Computed values

PET-OMat-S (machine-learned potential) gives cubic Mg3MnO4 [Pm-3m, #221] (+2% biaxial strain in the (001) plane) an atomic volume of 10.5 Å^3/atom.
r2SCAN meta-GGA predicts that tetragonal Co2OS [P-4m2, #115] (no spin) has a DOS within ~0.4 eV of EF of 0.997 states/eV per atom.
DFT (PBE) gives hexagonal CuZnO2 [P-6m2, #187] an atomic volume of 11.5 Å^3/atom.
DFT (PBE) predicts that rhombohedral germanium monosulfide [R3m, #160] has an atomic volume of 21.0 Å^3/atom. Experimentally, GeS (Pnma) has a volume of 20.48 Å³/atom (diffraction).
r2SCAN meta-GGA predicts that CuO [P63/mmc] (remark: doubtful) has a DOS within ~0.4 eV of EF of 0.844 states/eV per atom.
DFT-LDA predicts that tetragonal NdZnSbO [P4/nmm, #129] (+0.75% biaxial strain in the (001) plane) has a unit-cell parameter a of 4.082 Å, a length of lattice vector c of 9.247 Å, a density ρ of 7.488 g/cm^3, an average nearest-neighbor distance of 2.490 Å, a shortest O–neighbor distance in the first coordination shell of 2.303 Å and a maximum first-shell O–neighbour separation r_max of 2.303 Å. In experiments on unstrained NdZnSbO (P4/nmm), a = 4.158, c = 9.45 Å (powder, 293 K, X-ray diffraction).
GLLB-SC predicts that trigonal Mg3Cd3SeTe5 [P3m1, #156] (+3.6% biaxial strain in the (10-10) plane) has a direction-averaged hole mass mh (harmonic mean) of 0.361 m₀.
DFT-LDA gives rhombohedral barium hexafluorogermanate [R-3m, #166] a calculated electronic band gap of 5.32 eV.
DFT-LDA gives beta-platinum dioxide (remark: doubtful: it includes the strain energy of another functional's geometry) a relative energy (rutile phase = 0) of -41.90 meV/atom.
bond-order (force field) gives trigonal ordered CdSe0.5Te0.5 [P3m1, #156] (+1.6% biaxial strain in the (0001) plane) an E(ε) − E(0) of 4.164 meV/atom and a half-trace of the in-plane stress tensor (compression negative) of 1.311 GPa.
r2SCAN meta-GGA gives orthorhombic LaNiGa2 [Cmmm, #65] (+1.2% uniaxial strain along [010]) a DOS within ~0.2 eV of EF of 0.635 states/eV per atom.
HSE06@PBE gives SnSiO4 [Cmmm] (+1% uniaxial strain along [001]) a calculated lowest direct bandgap of 3.612 eV.